First-principles data

When a Co atom occupying a Cr lattice site (Co_Cr) (next to 1 N) in Cr2Nb2CN (P4mm) (substitution level 1/8) is calculated with PET-OMat-S (machine-learned potential), the substitution energy E_sub is 0.46 eV.

We ran r2SCAN on HfTi2VO8 (Cmmm) (remark: doubtful: the average over energy may be far from the value at the Fermi level itself, and can even change the other way) and found that its DOS near EF (about ±0.4 eV) is 0.229 states/eV per atom.

We ran r2SCAN on a (11-20)-oriented surface of ZnGeN2 (R3m) (t_film = 9.7 Å) and found that its valence band maximum below the vacuum level is 5.42 eV.

We ran HSE06 on a two-dimensional (2D) nanosheet of 3R-MoSSe (3L) (remark: doubtful) and found that its valence band maximum below the vacuum level is 4.33 eV.

We ran PBE on the (0001) surface of rhombohedral YOF (R-3m) (12.5 Å film) and found that its surface energy γ is 1.05 J m-2.

When a two-dimensional (2D) nanosheet of Ga6Te3Se2S is calculated with r2SCAN+rVV10 (remark: doubtful), the valence band maximum below the vacuum level is 5.30 eV.

When a two-dimensional (2D) nanosheet of ZrHfS4 (P2_1/m) (1L) is calculated with vdW-DF, the valence band maximum below the vacuum level is 6.39 eV.

We ran SevenNet-l3i5 (machine-learned potential) on Ga3In5P3Sb5 (Pm) and found that its E_f is -0.15 eV per atom.

When the (010) surface of NaLiSb2Se4 (Cm) (8.6 Å film) is calculated with LDA, the E_vac − E_CBM is 4.70 eV.

When Ta2O5 (phase not stated) is measured, the electron affinity is 3.3 eV. We ran HSE06@PBE on a (010)-oriented surface of Ta2O5 (Cmmm) (t_film = 6.5 Å) and found that its E_vac − E_CBM is 3.03 eV.

When an In atom occupying a Sn lattice site (In_Sn) in a sheet of SnSb2Te4 (substitution level 1/4) is calculated with PBE (remark: doubtful), the total magnetic moment per cell is 0.000 μB and the maximum atom-resolved spin moment is 0.000 μB.

When a two-dimensional (2D) nanosheet of CdCl2 (R-3m) (2L) is calculated with r2SCAN+D3(BJ), the cleavage energy is 0.20 J m-2.

When a two-dimensional (2D) nanosheet of In4Se3S (C2/m) (2L) is calculated with PBE+D3(BJ), the E_vac − E_CBM is 4.63 eV.

When a Pb atom occupying an Al lattice site (Pb_Al) in AlAs (Imm2) (1-in-16 doping, with -1.5% equibiaxial strain parallel to (110)) is calculated with PBEsol, the unit cell dimension a is 3.957 angstrom, the b lattice parameter is 4.131 angstrom, the c-axis length is 5.596 angstrom, the average distance from the dopant site to its 4 nearest neighbors is 2.733 angstrom and the ΔV_atom/V_atom is 1.773 %.

We ran r2SCAN on a (010)-oriented surface of Al3CuPtTi (Amm2) (t_film = 3.7 Å) and found that its workfunction is 3.99 eV.

When InScYN3 (I4mm) is calculated with PBE, the unit cell dimension a is 3.341 angstrom, the c-axis length is 14.17 angstrom, the D_calc is 6.105 g/cm^3, the nearest-neighbor distance averaged over all atoms is 2.273 angstrom and the smallest interatomic separation is 2.225 angstrom.

Experiment gives SnS2 (P-3m1) an electron affinity of 4.2 eV. When the (110) surface of SnS2 (I-42d) (6.1 Å film) is calculated with PBE, the E_vac − E_CBM is 5.32 eV.

In experiments on ZnS (P63mc), the band gap is 3.85 eV (4H). We ran PBEsol+D3 on 4H-ZnS and found that its theoretical energy gap is 1.91 eV.

We ran LDA (VWN) on a two-dimensional (2D) nanosheet of VS2 (P-3m1) (1L) and found that its DOS near EF (about ±0.2 eV) is 0.787 states/eV per atom.

In experiments on In2O3 (Ia-3), the electron mass is 0.3 m_e (density-of-states). We ran r2SCAN+D3(BJ) on corundum-type In2O3 and found that its CBM effective mass is 0.19 mₑ.

We ran PBE on a (10-10)-oriented surface of anti-NiAs-type RhB (t_film = 8.7 Å) and found that its workfunction is 4.35 eV.

When a two-dimensional (2D) nanosheet of GaTeCl (Pnnm) (1L) is calculated with PBE+D3(BJ), the E_f is -0.69 eV per atom.

When Bi substituting for S (next to 4 Zn) in HgZn3S4 (P-4m2) (under +1.2% of biaxial strain in the (001) plane (on the ordered crystal's own axes), 1 in 16) is calculated with HSE06+D3(BJ) (remark: doubtful), the total magnetic moment per cell is 1 μB.

We ran PBEsol on a sheet of ZnSnI2Br4 and found that its nearest-neighbor distance averaged over all atoms is 2.660 angstrom, its vertical distance between the top and bottom atoms is 3.420 angstrom, its unit cell dimension a is 6.795 angstrom, its b lattice parameter is 11.59 angstrom, its mean interatomic distance between bromine and its 2 nearest neighbouring atoms is 2.632 angstrom and its mean interatomic distance between iodine and its 2 nearest neighbouring atoms is 2.803 angstrom.

When WSSe (Imm2) is calculated with MACE-MPA-0+D3(BJ) (machine-learned potential), the V/N is 19.3 Å³/atom.

We ran MACE-MPA-0 (machine-learned potential) on a neutral Al vacancy in Ga2AlP3 (P3m1) (24-atom cell, from the pure elements) and found that its defect formation enthalpy ΔHf is 3.33 eV.

When Li4S3O (P3m1) is calculated with PBE, the mh* (harmonic average over directions) is 1.186 mₑ and the highest zone-center phonon frequency of the computed cell is 644.0 cm^-1.

When Fe2BaPAs (I4mm) is calculated with SevenNet-0 (machine-learned potential) (remark: without LO-TO splitting), the highest-frequency Γ mode without LO–TO splitting is 342 cm^-1.

In the lab, Au (P63/mmc) shows a volume of 17.77 Å³/atom (diffraction). When hcp Au (P63/mmc) is calculated with EAM (force field), the V/N is 17.0 Å³/atom.

We ran PBEsol on a N atom occupying an O lattice site (N_O) (3-fold site) in orthorhombic Ba2SiO4 (substitution level 1/16) and found that its unit cell dimension a is 7.563 angstrom, its b lattice parameter is 5.775 angstrom, its c-axis length is 10.22 angstrom, its mean dopant–nearest-neighbour distance is 1.726 angstrom and its ΔV_atom/V_atom is 0.628 %.

We ran LAK on MoNbSe3Te (P3m1) (remark: doubtful: the average over energy may be far from the value at the Fermi level itself, and can even change the other way) and found that its DOS near EF (about ±0.4 eV) is 0.394 states/eV per atom.

We ran PBE on a (110)-oriented surface of fluorite-type BaCl2 (t_film = 15.5 Å) and found that its valence band maximum below the vacuum level is 6.17 eV.